DFT results

DFT-r2SCAN predicts that Ba3Mo2O6N2 [R-3m] has a formation energy of -2.36 eV per atom.
DFT-r2SCAN gives KBa₇Hf₄Ta₄O₂₄ [P-43m, cubic] a formation energy of -3.37 eV per atom.
DFT-r2SCAN predicts that CaCu₃Pt₃O₈ [R3, rhombohedral] has a formation energy of -0.99 eV per atom.
r²SCAN+rVV10 gives K₂₇NaLi₄Si₃₂ [R3, rhombohedral] a formation energy of -0.16 eV per atom.
DFT-r2SCAN predicts that Li₂La₃C [I4/mmm, tetragonal] has a formation energy of 0.06 eV per atom.
DFT-HSE06 gives Mn₂TiO₅ [Cmc2₁, orthorhombic] a formation energy of -2.34 eV per atom.
DFT-r2SCAN predicts that Mg₁₂Pt₉Zn₄ [R-3m, rhombohedral] has a formation energy of -0.66 eV per atom.
DFT-r2SCAN predicts that KCuSi4O9 [C2/m] has a formation energy of -2.64 eV per atom.
DFT-HSE06 gives PbTiSiO5 [C2/c] a formation energy of -2.56 eV per atom.
r²SCAN+rVV10 gives titanite-type CaSi2O5 [C2/c] a formation energy of -3.19 eV per atom. Experimentally, CaSi2O5 (P-1) has a formation enthalpy of -2483 kJ/mol (by high-temperature oxide melt calorimetry).
r²SCAN+rVV10 predicts that Sb₂As₂Te₃ [P-3m1, trigonal] has a formation energy of 0.02 eV per atom.
DFT-HSE06 gives Sc₇RhO₁₂ [C2/c, monoclinic] a formation energy of -3.38 eV per atom.